First-principles data

Compound	Space group	System	Method	Remark	Result	observed
Mg5Cd2O7	C2/m	-3% biaxial strain in the (001) plane, other dimensions held	DFT-PBEsol	-	average distance from each atom to its closest neighbor 2.052 Å; shortest Mg–neighbor distance in the first coordination shell 1.999 Å; longest Mg bond length in the first coordination shell 2.221 Å	-
WMoN2	#164	at p = 8 GPa	DFT-PBE	-	V/N 10 Å^3/atom	-
Ni4AgCuSn2	#166	(10-10) in-plane biaxial strain of -0.75%	DFT-PBE	-	relative change in the (10-10) interplanar spacing 1.052 %	-
AuLi5Cl6	#146	-	PET-OMat-S (machine-learned potential)	-	heat of formation -1.7 eV/atom	-
scandium orthoaluminate (ScAlO3)	#155	-	DFT (LDA)	doubtful	directionally averaged hole effective mass (harmonic mean) 1.768 m_e	-
AgYO2	P63/mmc	-	HSE06@PBE	-	calculated smallest valence-to-conduction band gap at the same k-point 4.402 eV	-
VZrCN	#160	-	SevenNet-0 (machine-learned potential)	-	shear modulus (VRH average) 60.57 GPa; VRH-averaged elastic modulus E 167.6 GPa; second-order elastic constant C11 324.3 GPa; second-order elastic constant C12 212.1 GPa; second-order elastic constant C13 180.8 GPa; second-order elastic constant C33 354.4 GPa	-
wurtzite gallium(III) phosphide	#186	-	DFT-PBE	-	V/N 21 Å^3/atom	GaP (F-43m): volume = 20.24 Å³/atom (diffraction)
γ′-Fe3NiN	-	-	PET-OMat-S (machine-learned potential)	-	heat of formation -0.1 eV/atom	-
tetratin triphosphide (Sn4P3)	#166	-	rev-vdW-DF2	-	near-Fermi-level density of states (DOS, window half-width ≈ 0.2 eV) 0.311 states/eV per atom	-
AlIn7P8	#187	-	PBE+D3(BJ)	-	D_calc 4.046 g/cm³; average distance from each atom to its closest neighbor 2.399 Å; a 8.397 Å; lattice parameter c 7.249 Å; average nearest-neighbor distance at the 3-coordinate In site 2.441 Å	-
HfNiSi2	Pmm2	at 20 GPa	DFT (LDA)	-	calculated band gap 0.0 eV	-
CrMoO6	#99	-	PW91	doubtful: it relaxed to a cell whose proportions differ from the given one's by over 8%	V/N 15 Å^3/atom	-
TiNbNi4Al2	#166	constrained to the TiNbRu4Al2 lattice	DFT-PBEsol	-	near-Fermi-level density of states (DOS, window half-width ≈ 0.2 eV) 0.905 states/eV per atom	-
L12 Pt3In	-	(111) in-plane biaxial strain of -1.6%	revPBE	-	N(EF) 0.765 states/eV per atom; mean carrier speed at the Fermi energy 3.970 10⁵ m/s	-
W2SSe3	#31	biaxially strained by -2.25% in the (001) plane, cell otherwise fixed	DFT-r2SCAN	-	directionally averaged hole effective mass (harmonic mean) 0.844 m_e	-
V2FeZn3	P63/mmc	-	DFT-PBE	-	magnetization M 0.0 μB per atom	-
SiMo4Ge7	Pm	+0.5% biaxial strain in the (001) plane	DFT-PBEsol	-	a 6.310 Å; cell length b 3.438 Å; lattice parameter c 8.490 Å; D_calc 8.296 g/cm³; average distance from each atom to its closest neighbor 2.569 Å; shortest Si–neighbor distance in the first coordination shell 2.492 Å	-
CdZnSSe	#26	under uniaxial strain of +2.4% in the [010] direction	DFT-PBEsol	-	V/N 24 Å^3/atom	-
TiGeSiO6	#3	-	DFT-HSE06	-	calculated smallest valence-to-conduction band gap at the same k-point 6.145 eV	-
fluorite-type silicon dioxide	-	-	DFT (LDA)	-	lowest q = 0 optical phonon frequency ν_opt (minus sign if imaginary) 297.7 cm⁻¹; mean high-frequency relative permittivity 4.244; directionally averaged long-wavelength refractive index 2.060; Δn (ne − no) 0.000	SiO2 (amorphous): electronic permittivity = 2.25; SiO2 (phase not stated): refractive index = 1.54 (powder, filler pigment); SiO2 (quartz, P3121): size of the birefringence = 0.00906 (single crystal, at 632.8 nm)
CuBr-IV	P4/nmm	+2.25% biaxial strain in the (001) plane, other dimensions held	DFT-HSE06	doubtful: a control may not isolate what it is meant to, or may not be quite as described	calculated smallest valence-to-conduction band gap at the same k-point 2.460 eV	unstrained CuBr (F-43m): band gap = 2.94 eV (298 K)
BaPbSr2Hf4O12	I4/mmm	+1% biaxial strain in the (001) plane	DFT-PBE	-	effective mass of electrons 0.83 m_e	-
YAl5N6	R32	on the lattice of ScAl5N6	DFT-PBE	-	static dielectric constant κ 53	-
TiYAl2O6	P-3m1	+4.5% shear strain between [1-100] and [0001]	PET-OMat-S (machine-learned potential)	-	E_strain 8.296 meV atom⁻¹; τ_shear 5.383 GPa	-
alpha-titanium	-	(0001) in-plane biaxial strain of +2.4%	PW91	without LO-TO splitting	ω_max(Γ) 207 cm⁻¹	-
AlB12C2	#166	-	DFT-PBEsol	-	heat of formation 0.0 eV/atom	-
Fe2CoNi	#123	(001) in-plane biaxial strain of +1%	DFT (LDA)	-	V/N 10 Å^3/atom	-
TaMoCSi	#160	-	DFT-r2SCAN	-	V/N 14 Å^3/atom	-
PbSiP2	#156	(0001) in-plane biaxial strain of +1.6%	PBE+D3(BJ)	-	relative change in the (0001) interplanar spacing -0.497 %	-
Ni2Hg3Ge	#227	-	DFT-PBE	-	highest spin moment of any atom 0.000 μ_B	-
copper gallium disulfide (CuGaS2)	#123	under uniaxial strain of +3% in the [001] direction	DFT-PBEsol	-	a 3.505 Å; lattice parameter c 5.058 Å; D_calc 5.274 g/cm³; average distance from each atom to its closest neighbor 2.479 Å; shortest Ga–neighbor distance in the first coordination shell 2.479 Å; longest Ga bond length in the first coordination shell 2.529 Å	unstrained CuGaS2 (chalcopyrite, I-42d): density = 4.35 g/cm³